Simulation summary

orthorhombic Mo1 Nb1 Re1 S8 W1 [#25], -1% biaxial strain in the (010) plane
functional: DFT-LDA
computed E_gap: 0.00 eV

orthorhombic H2 I1 Li1 O1 [#63]
functional: PBEsol+D3
remark: doubtful
m_h* (harmonic average over directions): 0.772 m_0

tetragonal ordered In0.5Ga0.25Al0.25P [#115], -1% biaxial strain in the (001) plane
functional: r2SCAN meta-GGA
remark: doubtful
electron effective mass: 0.15 m_0

trigonal N6 Nb3 Ti2 V1 [#156], +2% biaxial strain in the (0001) plane
functional: DFT (PBEsol)
lattice parameter along the a axis: 3.065 Å
unit-cell parameter c: 14.67 Å
crystallographic density D_x: 7.087 g/cm3
average nearest-neighbor distance ⟨d_NN⟩: 2.135 Å
shortest center-to-vertex distance in the V coordination polyhedron: 2.079 Å
maximum first-shell V–neighbour separation r_max: 2.108 Å

ZrCl4 [P2/c], at 8 GPa
functional: DFT-LDA
mean atomic volume: 20.2 A^3/atom
measured: ZrCl4 (P2/c) at ambient pressure: volume = 27.82 Å³/atom (diffraction)

hexagonal tantalum phosphide [#187], -2.25% biaxial strain in the (11-20) plane, other dimensions held
functional: r2SCAN meta-GGA
computed E_gap: 0.00 eV
measured: unstrained TaP (I41md): band gap = 0 eV (metallic, no gap)

monoclinic C1 N1 Ti4 [#13]
functional: DFT (PBE)
mean atomic volume: 13.1 A^3/atom

monoclinic ordered Sn0.5Ge0.5Si2N4 [#6], +1.6% biaxial strain in the (001) plane
functional: DFT (PBE)
maximum first-shell Sn–neighbour separation r_max: 2.041 Å
lattice strain perpendicular to the (001) planes: -1.177 %

rhombohedral zinc metastannate [#148], on the lattice of ZnGeO3
functional: DFT (PBEsol)
bulk modulus K: 311 GPa

MgZnO2 [Cm]
functional: PBEsol+D3(BJ)
remark: doubtful: it includes the strain energy of another functional's geometry
E_f: -2.10 eV per atom

monoclinic Hf2 N5 Ti2 V1 [#12], +1% biaxial strain in the (001) plane
functional: MACE-MPA-0 (machine-learned potential)
E_strained − E_unstrained: 3.002 meV per atom
half-trace of the in-plane stress tensor (compression negative): 4.542 GPa

HgSnSTe [P4/mmm], at 1.5 GPa
functional: TPSS
electronic DOS in a window of about ±0.2 eV centered on the Fermi energy: 0.377 states/eV per atom
mean Fermi velocity ⟨v_F⟩: 6.750 10⁵ m/s